Computed values

Crystal & Space group & observed & Method & Volume [Å³ per atom] \\
\hline
α-boron suboxide & - & volume = 7.37 Å³/atom (diffraction) & PBE+D3 & 7 \\
TbPO4 & I41/amd & volume = 12.18 Å³/atom (diffraction) & optB86b-vdW & 12 \\
La$_{10}$OSe$_{14}$ & I4$_1$/acd, No. 142 & volume = 26.52 Å³/atom (153 K, diffraction) & LAK & 28 \\
V$_2$Ba$_2$Te$_2$O$_{11}$ & P2$_1$/m, No. 11 & volume = 16.18 Å³/atom (293 K, diffraction) & optB86b-vdW & 16 \\